Simulation summary

We ran r2SCAN meta-GGA on the Mg-Co-In compound Mg2Co2In in Immm, orthorhombic and found that its atomic volume is 16.9 Å^3/atom.

When Zr2Ti3In3 in Immm is calculated with r2SCAN meta-GGA, the atomic volume is 20.4 Å^3/atom.

When KH2PO4 in Cc, monoclinic is calculated with r2SCAN meta-GGA, the atomic volume is 12.2 Å^3/atom. As measured, KH2PO4 (Fdd2) has a volume of 11.85 Å³/atom (diffraction).

When lead mercury manganese oxide (PbHgMnO4) in Imma, orthorhombic is calculated with r²SCAN+U, the atomic volume is 14.3 Å^3/atom.